{"formula": "rhombohedral ordered Mg0.5Cd0.25Zn0.25Te", "sg": "R3m", "case": "neutral tellurium vacancy defect (next to 1 Cd and 3 Zn), 32-atom cell", "xc": "ωB97X", "computed largest gap near EF [eV]": 5.970, "computed ε(lowest unoccupied) − ε(highest occupied) [eV]": 5.970}
{"formula": "sphalerite zinc monoselenide", "case": "substitutional manganese impurity at the zinc site, 1 in 16", "lab value": "undoped ZnSe (F-43m): band gap 2.58 eV (298 K, direct)", "xc": "GW (G0W0@r2SCAN)", "computed largest gap near EF [eV]": 2.216, "computed ε(lowest unoccupied) − ε(highest occupied) [eV]": 2.216}
{"formula": "orthorhombic ordered Mg0.25Zn0.75O", "sg": "Cmcm", "case": "neutral oxygen vacancy defect (site 2 of 2), 32-atom cell", "lab value": "Mg0.25Zn0.75O (alloy, P63mc): band gap 3.83 eV (film, optical absorption)", "xc": "HSE06 hybrid DFT", "computed largest gap near EF [eV]": 3.131, "computed ε(lowest unoccupied) − ε(highest occupied) [eV]": 3.131}
{"formula": "monoclinic InZnAgSe3", "sg": "Cm", "xc": "r2SCAN+SOC", "computed largest gap near EF [eV]": 0.377, "computed ε(lowest unoccupied) − ε(highest occupied) [eV]": 0.377}
{"formula": "monoclinic Hg2CdSe3", "sg": "Cc", "xc": "HSE06 hybrid DFT", "computed largest gap near EF [eV]": 0.351, "computed ε(lowest unoccupied) − ε(highest occupied) [eV]": 0.351}
{"formula": "orthorhombic Cd6SSe2Te3", "sg": "C222", "case": "substitutional nitrogen impurity at the selenium site, 1 in 4", "xc": "HSE06 hybrid DFT", "remark": "doubtful: the run may have ended in a false, metastable or unconverged electronic or spin state", "computed largest gap near EF [eV]": 0.934}
{"formula": "Ge", "sg": "P-3m1", "xc": "B3PW91", "computed largest gap near EF [eV]": 0.265, "computed ε(lowest unoccupied) − ε(highest occupied) [eV]": 0.265}
{"formula": "hexagonal MoW2S4Se2", "sg": "P-6m2", "xc": "HSE06+D3(BJ)", "computed largest gap near EF [eV]": 1.474, "computed ε(lowest unoccupied) − ε(highest occupied) [eV]": 1.474}
{"formula": "chalcopyrite-type CuPN2", "case": "substitutional rhenium impurity at the phosphorus site, 1 in 10", "xc": "HSEsol", "computed largest gap near EF [eV]": 1.359, "computed ε(lowest unoccupied) − ε(highest occupied) [eV]": 1.359}
{"formula": "rhombohedral BiCd2YO6", "sg": "R3", "case": "neutral cadmium vacancy defect (site 1 of 2), 40-atom cell", "xc": "HSE06 hybrid DFT", "computed largest gap near EF [eV]": 1.962, "computed ε(lowest unoccupied) − ε(highest occupied) [eV]": 0.118, "cell spin magnetic moment [μB]": 2, "maximum site-projected spin moment [μB]": 0.318}
{"formula": "MgHgZn2S4", "sg": "I-42m", "case": "Cu substituting for Hg, 1 in 4", "xc": "r2SCAN meta-GGA", "remark": "doubtful: the moment doesn't fit the electron count, so bands are partly filled on this k-mesh", "computed largest gap near EF [eV]": 1.868, "computed ε(lowest unoccupied) − ε(highest occupied) [eV]": 0.000}
{"formula": "tetragonal InTe", "sg": "I4/mcm", "case": "V substituting for In (4-fold site), 1 in 16", "lab value": "undoped InTe (I4/mcm): band gap 0.22 eV (polycrystal, optical absorption)", "xc": "HISS", "remark": "doubtful: the run may have ended in a false, metastable or unconverged electronic or spin state", "computed largest gap near EF [eV]": 0.564, "maximum site-projected spin moment [μB]": 2.713}
{"formula": "monoclinic ordered Cd0.25Zn0.75O", "sg": "P21", "case": "substitutional fluorine impurity at the oxygen site (site 1 of 4), 1 in 16", "lab value": "Cd0.25Zn0.75O (alloy, P63mc): band gap 2.46 eV (film, near-band-edge luminescence)", "xc": "MS-PBEl", "computed largest gap near EF [eV]": 0.495, "computed ε(lowest unoccupied) − ε(highest occupied) [eV]": 0.000}
{"formula": "BaSiP2O8", "sg": "C2/m", "case": "S substituting for O (4-fold site), 1 in 24", "xc": "HSE06 hybrid DFT", "computed largest gap near EF [eV]": 6.571, "computed ε(lowest unoccupied) − ε(highest occupied) [eV]": 6.571}
{"formula": "tetragonal copper zinc tin sulphide", "sg": "P-42c", "xc": "HSE06 hybrid DFT", "computed largest gap near EF [eV]": 1.396, "computed ε(lowest unoccupied) − ε(highest occupied) [eV]": 1.396}
{"formula": "CsCaAt3", "sg": "P63/mmc", "case": "K substituting for Cs, 1 in 6", "xc": "r2SCAN meta-GGA", "computed largest gap near EF [eV]": 3.232, "computed ε(lowest unoccupied) − ε(highest occupied) [eV]": 3.232}
{"formula": "tetragonal GaNaGeO4", "sg": "I-4", "case": "substitutional tin impurity at the gallium site, 1 in 5", "xc": "DD-RSH-CAM", "computed largest gap near EF [eV]": 4.472, "computed ε(lowest unoccupied) − ε(highest occupied) [eV]": 2.252, "cell spin magnetic moment [μB]": 1, "maximum site-projected spin moment [μB]": 0.146}
{"formula": "GeSiO4", "sg": "Cmmm", "case": "P substituting for O (next to 2 Ge and 1 Si), 1 in 32", "xc": "HISS", "computed largest gap near EF [eV]": 3.476, "computed ε(lowest unoccupied) − ε(highest occupied) [eV]": 3.476, "cell spin magnetic moment [μB]": 1, "maximum site-projected spin moment [μB]": 0.455}
{"formula": "orthorhombic ordered In0.75Ga0.25P", "sg": "Pmm2", "case": "neutral indium-on-gallium antisite, 32-atom cell", "lab value": "In0.75Ga0.25P (P63mc): band gap 1.6 eV (nanostructure, 10 K, photoluminescence assigned to band-to-band emission)", "xc": "r2SCAN meta-GGA", "computed largest gap near EF [eV]": 1.244, "computed ε(lowest unoccupied) − ε(highest occupied) [eV]": 1.244}
{"formula": "CsRbAgSb", "sg": "P21/m", "xc": "HSE06 hybrid DFT", "computed largest gap near EF [eV]": 1.726, "computed ε(lowest unoccupied) − ε(highest occupied) [eV]": 1.726}
{"formula": "KIBr2", "sg": "R-3m", "xc": "r2SCAN meta-GGA", "computed largest gap near EF [eV]": 2.066, "computed ε(lowest unoccupied) − ε(highest occupied) [eV]": 2.066}
{"formula": "monoclinic Mg3K2SiP4", "sg": "C2", "case": "substitutional copper impurity at the magnesium site (site 1 of 3), 1 in 9", "xc": "r2SCAN+SOC", "computed largest gap near EF [eV]": 1.390, "computed ε(lowest unoccupied) − ε(highest occupied) [eV]": 0.000}
{"formula": "monoclinic ordered In0.5Al0.5P0.5Sb0.5", "sg": "Cm", "xc": "mBEEF", "computed largest gap near EF [eV]": 0.364, "computed ε(lowest unoccupied) − ε(highest occupied) [eV]": 0.364}
{"formula": "cubic Lu2BaO4", "sg": "Fd-3m", "case": "substitutional hafnium impurity at the lutetium site, 12.5% Hf", "xc": "HSE06 hybrid DFT", "computed largest gap near EF [eV]": 4.227, "computed ε(lowest unoccupied) − ε(highest occupied) [eV]": 0.000}